First-principles data

| Crystal | Space group | System | lab value | Theory | Result |
|---|---|---|---|---|---|
| B2 TiCo | - | - | a = 2.991 Å | BEEF-vdW | lattice parameter along the a axis 2.994 Å |
| Mn2FeAl | P4mm, no. 99 | - | - | r2SCAN+SOC | MAE per unit volume -0.69 MJ/m³; magnetocrystalline anisotropy (MCA) -0.077 meV per magnetic atom |
| GaAl7O12 | R-3, no. 148 | N_O, Wyckoff position 18f (0.0, 0.16, 0.25), at the chemical potential limit most favorable to the defect | - | r2SCAN with HSE06 band edges | E_form at the VBM (q = +2) 0.64 eV |
| Ta2Co3Ru | P6_3/mmc, no. 194 | - | - | r2SCAN+SOC | Ta orbital magnetic moment (spin quantization axis along [120]) -0.005 μB; Ta orbital magnetic moment (spin quantization axis along a) -0.006 μB; Co orbital magnetic moment (spin quantization axis along a) 0.118 μB |